Within PET-OMat-S (machine-learned potential), Au3Mg4 (#139) is found to have a volume of 18.9 Å³ per atom.
Au3TaTe4 (#111) was studied in PBEsol, where its volume equals 27.1 Å³ per atom.
Within r²SCAN, Sr2SnS3 (#71) is found to have a volume of 26.8 Å³ per atom.
C6H10N22O4 (P-1) (at 1.5 GPa) was studied in r2SCAN+D3(BJ), where its volume equals 9.0 Å³ per atom. Experimentally, C6H10N22O4 (P-1) at ambient pressure has a volume of 10.11 Å³/atom (173 K, diffraction).
CaCu3O4 (#65) (-0.5% uniaxial strain along [010]) was studied in PBEsol (remark: doubtful), where its volume equals 11.9 Å³ per atom.
Within PBEsol, Si3GeSn2 (#156) is found to have a volume of 24.8 Å³ per atom.
RaCrF6 (R-3m) was studied in PBEsol, where its volume equals 14.4 Å³ per atom.
BaCaCdSb2 (#36) (+1% uniaxial strain along [100]) was studied in HSE06, where its volume equals 33.6 Å³ per atom.
Zn2MgWO6 (#14) was studied in SevenNet-l3i5 (machine-learned potential), where its volume equals 10.9 Å³ per atom.
InSbSe3 (#36) was studied in rev-vdW-DF2, where its volume equals 26.9 Å³ per atom.
IF5 (Cmc21) was studied in r2SCAN+D3(BJ), where its volume equals 15.6 Å³ per atom. In experiments on IF5 (C2/c), the volume is 15.91 Å³/atom (diffraction).
Zr3O (#167) (+0.75% uniaxial strain along [11-20]) was studied in r2SCAN+SOC, where its volume equals 18.0 Å³ per atom. Measurements on unstrained Zr3O (R-3c) find a volume of 17.83 Å³/atom (diffraction).
Within HSE06, VIrRhCo (#47) (at 4 GPa) is found to have a volume of 12.3 Å³ per atom.
MnAl (Pm-3m) (spins tetrahedral) was studied in PBEsol, where its volume equals 12.5 Å³ per atom.
Within PBEsol, TiTa2Mo (#221) is found to have a volume of 16.6 Å³ per atom.
Within r²SCAN, TaRhAu (#107) (-2.4% biaxial strain in the (001) plane) is found to have a volume of 16.0 Å³ per atom.